Crystal; Space group; Case; Method; Remark; Result; lab value
W2Mo; P-3m1; (10-10) surface, 7.7 Å film; DFT-PBE; doubtful: it includes the strain energy of another functional's geometry; surface energy σ 3.58 J m-2; -
BiITe; P3m1, No. 156; ultrathin sheet, 3 monolayers; PBE+D4; -; energy of cleavage 0.33 J m-2; -
CSi5; P3m1, No. 156; neutral V_Si defect (site 5 of 5), periodic cell with 24 atoms; DFT-PBEsol; doubtful; DOS within ~0.4 eV of EF 0.237 states/eV per atom; -
cubic CTa; -; -; DFT (LDA); doubtful: it includes the strain energy of another functional's geometry; formation energy -0.73 eV atom⁻¹; formation enthalpy = -143.6 kJ/mol (298 K)
yttrium aluminum oxide (YAlO3); R-3c, No. 167; -; HSE06@PBE; -; calculated Eg 6.98 eV; -
Na2K2H3Cl; I4/mmm; -; RPBE; doubtful: the cell and its end members may not have kept one structure; NaKCl2–NaKH2 mixing energy (P4/mmm endmembers as reference) 38.82 meV/atom; -
zinc-blende InN; -; (110) surface, 3.5-Å-thick slab; DFT-PBEsol; -; ionization potential 5.49 eV; -
Cl5Cs2HgIPd; I4mm, No. 107; -; revTPSS; doubtful: it includes the strain energy of another functional's geometry; formation energy -1.13 eV atom⁻¹; -
ordered Sr0.5Ca0.5O; P-6m2, No. 187; (11-20) surface, 3.4-Å-thick slab; DFT-PBE; -; calculated Eg^dir 0.995 eV; -
AsGa5InP2Sb3; Cm, No. 8; -; WC; -; InGa5As3Sb3–InGa5P3Sb3 mixing energy (Cm endmembers as reference) -0.233 meV/atom; -
magnesium lead oxide (MgPb3O4); P4mm, No. 99; neutral V_O defect (2-fold site), periodic cell with 32 atoms; DFT (LDA); -; "calculated largest energy gap near the Fermi level 0.778 eV; calculated energy of the lowest unoccupied state relative to the highest occupied state 0.575 eV"; -
ordered Hf0.6Zr0.4N; Immm, No. 71; C_N defect (site 3 of 3), 20% C-doped; rev-vdW-DF2; -; DOS within ~0.4 eV of EF 0.281 states/eV per atom; -
Al2As5BIn2; Cm, No. 8; (010) surface, 4.0-Å-thick slab; HSE06@PBE; -; ionization potential 5.79 eV; -
SnGe; Fmmm; neutral C interstitial, under +3% of biaxial strain in the (001) plane, 36-atom cell; DFT-r2SCAN; -; DOS within ~0.4 eV of EF 0.389 states/eV per atom; -
rubidium tantalum oxide (Rb3TaO8); I-42m, No. 121; -; DFT (LDA); -; "a-axis lattice constant 6.927 Å; lattice constant c 7.654 Å; D_calc 5.112 g/cm3; nearest-neighbor distance averaged over all atoms 1.827 Å; Rb–neighbour distance averaged over the 8 closest atoms 2.852 Å"; a = 7.062 Å (single crystal, 293 K, single-crystal X-ray diffraction)
pyrite-type As2Ni; -; -; DFT-PBE; -; DOS within ~0.4 eV of EF 0.306 states/eV per atom; -
YInN2; P4/mmm; (110) surface, 4.8 Å film; DFT-PBEsol; -; surface energy σ 0.91 J m-2; -
ordered ZnS0.8Se0.2; Cm, No. 8; (010) surface, 7.7-Å-thick slab; PET-OMAD-S (machine-learned potential); -; surface energy σ 0.47 J m-2; -
PtSeTe; P3m1, No. 156; ultrathin sheet, 4 monolayers; DFT (LDA); -; DOS within ~0.2 eV of EF 0.322 states/eV per atom; -
ordered TaAs0.5P0.5; Imm2, No. 44; neutral P_As defect, periodic cell with 36 atoms; DFT-PBEsol; -; "average outward displacement of the defect's nearest neighbors -0.045 Å; largest displacement magnitude among host-lattice atoms 0.047 Å"; -
Pd-Au-Sn compound PdAuSn8; C222, No. 21; (010) surface, 17.7-Å-thick slab; RPBE; doubtful: it includes the strain energy of another functional's geometry; surface energy σ 0.25 J m-2; -
Mg5ZnO6; C2/m; (100) surface, 6.4 Å film; DFT-PBE; -; surface energy σ 0.88 J m-2; -
HfO4Si; Cmmm, No. 65; (010) surface, 13.0-Å-thick slab; BLYP; doubtful: it includes the strain energy of another functional's geometry; surface energy σ 0.96 J m-2; -
TaWN2; P-6m2; (11-20) surface, 5.8 Å film; DFT-PBE; -; surface energy σ 2.16 J m-2; -